{"compound": "SrRhNi", "space_group": "Imma", "system": "on the lattice of CaRhNi", "method": "hybrid DFT (HSE06)", "electronic density of states near the Fermi level (within about 0.2 eV) [states/eV per atom]": 0.447}
{"compound": "AsAuPt6", "space_group": "Fm-3m", "method": "DFT (r2SCAN)", "lowest optical phonon frequency at Γ (imaginary shown as negative) [cm-1]": -120.9}
{"compound": "BiILi2O6", "space_group": "Fm-3m", "method": "DFT-PBEsol", "remark": "without LO-TO splitting", "highest Γ-point phonon frequency [cm-1]": 719}
{"compound": "IKO6Sr2", "space_group": "R-3", "system": "(11-20) biaxial strain, ε_∥ = +1.5%, ε_⊥ = 0", "method": "r2SCAN+D3(BJ)", "average high-frequency dielectric constant": 3.043, "orientationally averaged refractive index in the long-wavelength limit": 1.744}
{"compound": "KP2Ta", "space_group": "I-42d", "method": "DFT (r2SCAN)", "heat of formation [eV/atom]": -0.42}
{"compound": "BaN2Zn2", "space_group": "P-3m1", "method": "DFT-PBEsol", "remark": "without LO-TO splitting", "highest Γ-point phonon frequency [cm-1]": 460}
{"compound": "Ta3MoSi2", "space_group": "Fmm2", "method": "DFT-PBEsol", "resistivity ρ at 300 K [uOhm cm]": 49.9}
{"compound": "NbAs2", "space_group": "C2/m", "system": "-3% biaxial strain in the (100) plane", "method": "N12", "volume [Å^3/atom]": 16.4, "experimental value": "unstrained NbAs2 (C2/m): volume 18.01 Å³/atom (295 K, diffraction)"}
{"compound": "CdS4Se2Zn5", "space_group": "P3m1", "method": "Stillinger-Weber (force field)", "lowest optical phonon frequency at Γ (imaginary shown as negative) [cm-1]": 40.33}
{"compound": "O8P2SnSr", "space_group": "C2/m", "method": "mBEEF", "heat of formation [eV/atom]": -2.68}
{"compound": "C4HfTa3", "space_group": "Pmmm", "method": "SOGGA", "electronic density of states near the Fermi level (within about 0.2 eV) [states/eV per atom]": 0.312}
{"compound": "AlNb3Ru4", "space_group": "I4/mmm", "method": "DFT-PBEsol", "lowest optical phonon frequency at Γ (imaginary shown as negative) [cm-1]": 140.5}
{"compound": "NbPd8Pt2Ta", "space_group": "C2/m", "method": "CHGNet 0.3.0 (machine-learned potential)", "remark": "without LO-TO splitting", "highest Γ-point phonon frequency [cm-1]": 147}
{"compound": "AlNi2Si", "space_group": "Fm-3m", "method": "r2SCAN+rVV10", "volume [Å^3/atom]": 11.1}
{"compound": "Rh2ZnGe", "space_group": "P4/mmm", "method": "r2SCAN+D3(BJ)", "electronic density of states near the Fermi level (within about 0.2 eV) [states/eV per atom]": 0.356, "mean magnitude of the group velocity on the Fermi surface [10⁵ m/s]": 4.839}
{"compound": "CuHfMoTi", "space_group": "P4mm", "system": "using the HfTiMoPd cell parameters", "method": "DFT-PBEsol", "lowest optical phonon frequency at Γ (imaginary shown as negative) [cm-1]": 101.7}
{"compound": "CeMgSn", "space_group": "I4/mmm", "method": "SevenNet-l3i5 (machine-learned potential)", "volume [Å^3/atom]": 27.2}
{"compound": "Pb2Se5Sn4Te", "space_group": "C2", "method": "PET-OMAD-S (machine-learned potential)", "volume [Å^3/atom]": 27.8}
{"compound": "MgO5TiZr", "space_group": "Cmc21", "method": "rigid-ion Morse (force field)", "polycrystalline shear modulus in the Voigt-Reuss-Hill approximation [GPa]": 74.27, "Young's modulus (Voigt–Reuss–Hill average) [GPa]": 193.2, "maximum phonon frequency at Γ (simulation cell) [cm-1]": 977.4, "energy of mixing ΔE_mix (reference states: MgTi2O5 and MgZr2O5, both in space group Cmcm) [meV per atom]": 24.35, "Poisson's ratio (Voigt–Reuss–Hill average)": 0.300, "isotropic aggregate V_P [km s⁻¹]": 8.096}
{"compound": "GaGeScZn", "space_group": "Pmmm", "method": "MACE-MPA-0 (machine-learned potential)", "heat of formation [eV/atom]": -0.45}
{"compound": "Cl4HgTi2", "space_group": "C2/m", "system": "at 2 gigapascals", "method": "HSE12s", "calculated lowest direct bandgap [eV]": 0.789}
{"compound": "Ag2Al2S3Te", "space_group": "C2", "method": "EV93", "average high-frequency dielectric constant": 5.875, "orientationally averaged refractive index in the long-wavelength limit": 2.424}
{"compound": "O1-NiO2", "system": "uniaxial [1-100] strain of +1.6%, laterally clamped", "method": "vdW-DF2", "remark": "doubtful: it relaxed to a cell whose proportions differ from the given one's by over 8%", "calculated lowest direct bandgap [eV]": 0.870}
{"compound": "MgCrO4", "space_group": "I41/amd", "method": "DFT-PBEsol", "remark": "doubtful: the cell is unstable against strain in DFT", "second-order elastic constant C11 [GPa]": 177.7, "second-order elastic constant C12 [GPa]": 72.36, "second-order elastic constant C13 [GPa]": 76.01, "second-order elastic constant C33 [GPa]": 168.7, "second-order elastic constant C44 [GPa]": -68.45}
{"compound": "ThSi2-type Si2Y", "system": "-3% [100] uniaxial strain", "method": "DFT (r2SCAN)", "lowest optical phonon frequency at Γ (imaginary shown as negative) [cm-1]": 101.6}
{"compound": "BaN4SrTi2", "space_group": "I-4", "method": "DFT-PBEsol", "maximum phonon frequency at Γ (simulation cell) [cm-1]": 827.9, "energy of mixing ΔE_mix (reference states: BaTiN2 and SrTiN2, both in space group I-42d) [meV per atom]": 12.57}
{"compound": "Zr2InAl", "space_group": "P4/mmm", "system": "-0.5% biaxial strain in the (100) plane", "method": "SCAN", "volume [Å^3/atom]": 20.2}
{"compound": "CIrV2", "space_group": "R3m", "system": "uniaxial [11-20] strain of +1%, laterally clamped", "method": "DFT (r2SCAN)", "lowest optical phonon frequency at Γ (imaginary shown as negative) [cm-1]": 115.3}
{"compound": "Ge2Pb2SeTe3", "space_group": "R-3m", "method": "DFT (r2SCAN)", "remark": "doubtful", "effective mass of electrons [m_e]": 0.12}
{"compound": "BiGe2InSe5", "space_group": "Cm", "method": "DFT (r2SCAN)", "remark": "without LO-TO splitting", "highest Γ-point phonon frequency [cm-1]": 202}
{"compound": "Sn4GeTe5", "space_group": "I4", "method": "DFT-PBEsol", "polycrystalline shear modulus in the Voigt-Reuss-Hill approximation [GPa]": 27.38, "Young's modulus (Voigt–Reuss–Hill average) [GPa]": 67.92, "second-order elastic constant C11 [GPa]": 122.6, "second-order elastic constant C12 [GPa]": 19.50, "second-order elastic constant C13 [GPa]": -0.39}
{"compound": "MgSeO4", "space_group": "I-4", "method": "MACE-MPA-0 (machine-learned potential)", "bulk modulus [GPa]": 14}